Calculated properties

Within BLYP, Bi2ZnB2O7 (Pba2) is found to have a formation enthalpy of -1.84 eV per atom. ErAu2 (I4/mmm) was studied in MS2, where its formation enthalpy equals -0.87 eV per atom. wurtzite magnesium telluride was studied in rVV10, where its formation enthalpy equals -0.86 eV per atom. In the lab, it shows a formation enthalpy of -208 kJ/mol (wurtzite (B4), 298 K). Ni2TiAl (Fm-3m) was studied in r²SCAN+D4, where its formation enthalpy equals -0.64 eV per atom. Within MS2, NbNi3 (Pmmn) is found to have a formation enthalpy of -0.26 eV per atom. When it is measured, the formation enthalpy is -130 kJ/mol (give or take 0.049, by calorimetry). Within BEEF-vdW, Sc5Ga3 (P63/mcm) is found to have a formation enthalpy of -0.50 eV per atom. Experiment gives it a formation enthalpy of -475 kJ/mol (give or take 0.021, by high-temperature direct synthesis calorimetry). Within BEEF-vdW, PdIn (Pm-3m) is found to have a formation enthalpy of -0.48 eV per atom. As measured, PdIn (Pm-3m) has a formation enthalpy of -122.8 kJ/mol (powder, 320 K, liquid-tin solution calorimetry). Within r²SCAN+D4, LuCo3 (R-3m) is found to have a formation enthalpy of -0.15 eV per atom. ZnSnSb2 (I-42d) was studied in HSE06, corrected for spin-orbit coupling, where its formation enthalpy equals -0.12 eV per atom. IrSb3 (Im-3) was studied in RPBE, where its formation enthalpy equals -0.32 eV per atom. As measured, IrSb3 (Im-3) has a formation enthalpy of -182 kJ/mol (powder, high-temperature direct synthesis calorimetry). Within PBE0, SrMgSnSe4 (Fdd2) is found to have a formation enthalpy of -1.25 eV per atom. MgCu2-type ZrZn2 was studied in LDA, where its formation enthalpy equals -0.33 eV per atom. Experimentally, it has a formation enthalpy of -148 kJ/mol (298 K). Within LDA, BGO (bismuth germanate) is found to have a formation enthalpy of -1.75 eV per atom. Na2Ti2As2O (I4/mmm) was studied in r2SCAN, where its formation enthalpy equals -1.45 eV per atom. Within PBE+D3, Tl6SI4 (P4/mnc) is found to have a formation enthalpy of -0.57 eV per atom. When it is measured, the formation enthalpy is -595 kJ/mol, or -0.561 eV per atom (at 298 K, by electromotive force measurements). Within r2SCAN, Ba3ThSe7 (Imm2) is found to have a formation enthalpy of -1.92 eV per atom. wurtzite cadmium selenide (cell and ions relaxed in r2SCAN+rVV10) was studied in RPA, where its formation enthalpy equals -0.73 eV per atom. As measured, CdSe (P63mc) has a formation enthalpy of -32.6 kcal/mol (300 K). sillenite Bi12GeO20 was studied in r²SCAN+D4, where its formation enthalpy equals -1.42 eV per atom. Within r²SCAN+D3, half-Heusler TiCoSb (F-43m) is found to have a formation enthalpy of -0.69 eV per atom. K4Ge(P2S6)2 (C2/c) was studied in SCAN, where its formation enthalpy equals -0.80 eV per atom. Within PBE0, FeB-type YNi (Pnma) is found to have a formation enthalpy of -0.39 eV per atom. Within revPBE, BiSbTeSe2 (R3m) (remark: it relaxed far from the starting structure) is found to have a formation enthalpy of -0.28 eV per atom. Li2SiO3 (Cmc21) was studied in vdW-DF-cx, where its formation enthalpy equals -2.60 eV per atom. Experiment gives it a formation enthalpy of -1648.1 kJ/mol (298 K). Within HSE06, CsAg5Te3 (P42/mnm) is found to have a formation enthalpy of -0.41 eV per atom. Within BLYP, A15 Mo3Ga (Pm-3n) is found to have a formation enthalpy of -0.07 eV per atom. Experimentally, Mo3Ga (Pm-3n) has a formation enthalpy of -66.4 kJ/mol (powder, high-temperature direct synthesis calorimetry). Within rVV10, H4B2O4 (P21/c) is found to have a formation enthalpy of -1.43 eV per atom. Measurements on H4B2O4 (phase not stated) find a formation enthalpy of -335.6 kcal/mol (single crystal, 298 K, reaction calorimetry). Cs2CuNbSe4 (Fddd) was studied in PBE0, where its formation enthalpy equals -1.15 eV per atom. Within optB88-vdW, β-iron disilicide is found to have a formation enthalpy of -0.33 eV per atom. When it is measured, the formation enthalpy is -0.281 eV/atom (298 K). Within PBEsol, Heusler Pd2ZrAl is found to have a formation enthalpy of -0.83 eV per atom. alpha-molybdenum disilicide (I4/mmm) was studied in r²SCAN+D3, where its formation enthalpy equals -0.54 eV per atom. Experimentally, it has a formation enthalpy of -31.48 kcal/mol, or -0.455 eV/atom (298 K). EuSe2 (I4/mcm) was studied in AM05, where its formation enthalpy equals -1.38 eV per atom. Within vdW-DF2, Bi2Fe4O9 (Pbam) is found to have a formation enthalpy of -1.53 eV per atom.